Calculated properties

Calculations on ordered MgS0.5Se0.25Te0.25 (space group P3m1) (-4.5% biaxial strain in the (0001) plane) with PET-OMat-S (machine-learned potential) yield a V/N of 25.2 Å³ per atom.
With MACE-MPA-0 (machine-learned potential), we obtain for ordered Na0.5Li0.5Ti2O3 (space group P-3m1) a V/N of 10.0 Å³ per atom.
With DFT (LDA), we obtain for LuSi2NbO8 (space group I-4m2) a V/N of 10.6 Å³ per atom.
Calculations on fcc Ti with MEAM (force field) yield a V/N of 17.6 Å³ per atom. In the lab, Ti (P63/mmc) shows a volume of 17.64 Å³/atom (diffraction).
Calculations on Mn4AuZn3 (space group P4/mmm) (-1% uniaxial strain along [100]) with MACE-MPA-0 (machine-learned potential) yield a V/N of 14.6 Å³ per atom.
With DFT-PBE, we obtain for W2MoN3 (space group P-6m2) (-1% uniaxial strain along [1-100]) a V/N of 10.2 Å³ per atom.
Calculations on beta-GaAlO3 (-0.75% biaxial strain in the (001) plane) with DFT-PBEsol yield a V/N of 10.0 Å³ per atom.
With DFT-PBEsol, we obtain for Pt2CoNi (space group P2/m) a V/N of 13.0 Å³ per atom.
With PET-OMAD-S+D3(BJ) (machine-learned potential), we obtain for AlB3N4 (space group Imm2) a V/N of 9.7 Å³ per atom.
With PBE+D3(BJ), we obtain for TiVS4 (space group P-3m1) a V/N of 17.0 Å³ per atom.
Calculations on Hf2ZrCN2 (space group C2) (C2 order) with PET-OMat-S (machine-learned potential) yield a V/N of 12.1 Å³ per atom.
Calculations on ordered GeS0.8Se0.2 (space group I4/mmm) with SevenNet-0 (machine-learned potential) (remark: doubtful: it relaxed to a cell whose proportions differ from the given one's by over 8%) yield a V/N of 22.9 Å³ per atom.
With PET-MAD-S 1.6+D3(BJ) (machine-learned potential), we obtain for GaAl2As3 (space group P3m1) (+2.4% biaxial strain in the (0001) plane) a V/N of 23.4 Å³ per atom.
With rigid-ion Morse (force field), we obtain for TiO2 (space group P3221) a V/N of 19.2 Å³ per atom. As measured, TiO2 (P42/mnm) has a volume of 10.41 Å³/atom (diffraction).
With DFT-PBE, we obtain for LuGaAl2O6 (space group R3) (+2.4% biaxial strain in the (10-10) plane) a V/N of 10.5 Å³ per atom.
With DFT (LDA), we obtain for ordered Ta0.5Nb0.5C (space group P-6m2) a V/N of 11.1 Å³ per atom.
With PET-OMat-S (machine-learned potential), we obtain for Ti2PbSi (space group Pmn21) a V/N of 18.9 Å³ per atom.
Calculations on Ca2NbSnO6 (space group Pmm2) with SevenNet-l3i5 (machine-learned potential) yield a V/N of 13.8 Å³ per atom.
With MACE-MPA-0 (machine-learned potential), we obtain for S (space group P3121) (remark: doubtful: it relaxed to a cell whose proportions differ from the given one's by over 8%) a V/N of 37.4 Å³ per atom. In the lab, S (Fddd) shows a volume of 25.76 Å³/atom (298 K, diffraction).
Calculations on LiEuP (space group Pnma) with PBE+U yield a V/N of 21.1 Å³ per atom.
With SevenNet-0 (machine-learned potential), we obtain for hcp Co a V/N of 10.8 Å³ per atom. Experiment gives Co (P63/mmc) a volume of 11.07 Å³/atom (diffraction).
With PET-OMat-S (machine-learned potential), we obtain for Ta4CrC5 (space group R-3m) (-1% biaxial strain in the (10-10) plane) a V/N of 10.6 Å³ per atom.
With PBE+U, we obtain for Sr2SmFeO5 (space group Cmc21) a V/N of 16.6 Å³ per atom.
With DFT-PBE, we obtain for Mn4ZnO8 (space group C2/m) (+0.8% biaxial strain in the (001) plane) a V/N of 11.5 Å³ per atom.